Simulation summary

URuSb (P-62m) by PBE → net spin moment 0.7 μ_B/atom
Br (Fm-3m, #225) by r2SCAN+D3 → cell volume per atom 25 A^3/atom [experiment: Br (Cmce): volume 33.99 Å³/atom (250 K, diffraction)]
Li5Lu3V2O10 (P-1) by r2SCAN+U+rVV10 → net spin moment 0.0 μ_B/atom
AcCu<sub>3</sub>Tc<sub>4</sub>O<sub>12</sub> (Im-3, #204) by PBEsol, fully quasi-harmonic → average linear CTE at 300 K from full quasi-harmonic PBEsol calculations 8.1 ppm/°C